crystal  symmetry  case  functional  remark  result  expt.
Cd₆S₅Se  C222, orthorhombic  -  PET-OMat-S+D3(BJ) (machine-learned potential)  -  V/N 26 Å^3/atom  -
KLu2FeSe6  R-3  -  SOGGA  -  electronic DOS in a window of about ±0.2 eV centered on the Fermi energy 0.673 states/eV per atom; near-EF spin polarization -26.76 %; max. atomic spin moment ms 2.475 μ_B  -
NaBaSrO₆I  R3, rhombohedral  -  CAM-B3LYP  -  calculated energy band gap 7.1 eV  -
dicopper tin trisulfide  Imm2, orthorhombic  at 6 GPa  PET-OMAD-S (machine-learned potential)  without LO-TO splitting  highest phonon wavenumber at q = 0 (without LO–TO splitting) 375 cm⁻¹  -
SrCa₃S₄  R3̄m, rhombohedral  -  LDA  -  mh* (harmonic average over directions) 0.449 m0  -
Cd₆S₃Se₂Te  R3m, rhombohedral  -  PBEsol  -  V/N 27 Å^3/atom  -
In2SnS  I-42d  -  r²SCAN  -  lowest optical-branch frequency at the BZ center (negative for an imaginary mode) 42.48 cm⁻¹  -
germanium oxide  I4/m, tetragonal  -  SOGGA  -  V/N 11 Å^3/atom  GeO2 (P42/mnm): volume 9.20 Å³/atom (diffraction)